First-principles data

formula & symmetry & system & functional & remark & result & expt. \\
\hline
In2 P1 Sb1 & #26 & - & PET-OMat-S (machine-learned potential) & - & bulk modulus 45 GPa & - \\
Al1 Ni1 & #198 & - & HISS & - & volume 12 Å³ per atom & Al1 Ni1 (Pm-3m): volume 11.96 Å³/atom (diffraction) \\
Al2 Ga1 Ge2 Ir1 Sc3 & #38 & - & MN15-L & - & density of states within about 0.2 eV of the Fermi level 0.252 states/eV per atom & - \\
BaSrPtI & P21/m & - & optB86b-vdW & doubtful: it includes the strain energy of another functional's geometry & formation energy -1.3 eV per atom & - \\
Ir1 Ni1 W2 & #25 & -3% axial strain in the [100] direction & BEEF-vdW & - & volume 14 Å³ per atom & - \\
As1 Be2 P7 & #1 & - & SOGGA11-X & doubtful: the step to a band edge, which was taken from another method's bands, may not hold here & computed smallest direct gap 1.911 eV & - \\
Mg1 O2 Zn1 & #122 & - & MGGAC & - & computed band gap 2.7 eV & Mg1 O2 Zn1 (alloy, P63mc): band gap 4.5 eV (film) \\
chalcopyrite MgGeAs2 & - & external pressure of 1.5 GPa & LDA+SOC & - & volume 23 Å³ per atom & - \\